DFT results

high-temperature V3O5 (C2/c), -3% biaxial strain in the (001) plane
functional: CHGNet 0.3.0 (machine-learned potential)
E_strain: 8.012 meV per atom
⟨σ_∥⟩ (tension positive): -4.065 GPa

LiI (Fm-3m), at 4 GPa
functional: DFT (PBE)
calculated smallest direct gap: 4.908 eV
observed: LiI (Fm-3m) at ambient pressure: band gap 5.9 eV

keatite (O2Si)
functional: SevenNet-l3i5 (machine-learned potential)
cell volume per atom: 15 Å³ per atom
observed: volume 13.34 Å³/atom (diffraction)

Ag2Pb (Fm-3m, No. 225)
functional: PW91
electronic density of states near the Fermi level (within about 0.2 eV): 0.407 states/eV per atom
average Fermi velocity: 10.09 10⁵ m/s

SeTeZn2 (P3m1, No. 156)
functional: hybrid DFT (HSE06)
calculated smallest direct gap: 1.094 eV
observed: ZnSe0.5Te0.5 (alloy, F-43m): band gap 2.12 eV

Cd4N (Pm-3m, No. 221)
functional: DFT (PBEsol)
mass density: 8.029 g/cc
mean NN distance: 2.478 Å
lattice constant a: 4.577 Å
average Cd-site bond length (first coordination sphere): 2.921 Å

MgZn (P-6m2, No. 187)
functional: DFT (PBEsol)
remark: doubtful: it includes the strain energy of another functional's geometry
E_form: 0.0 eV per atom
observed: MgZn (phase not stated): formation enthalpy -4 kcal/mol (298 K)

HfO4Zr (R-3m, No. 166)
functional: LDA+U
hole effective mass m_h* harmonically averaged over directions: 0.710 m0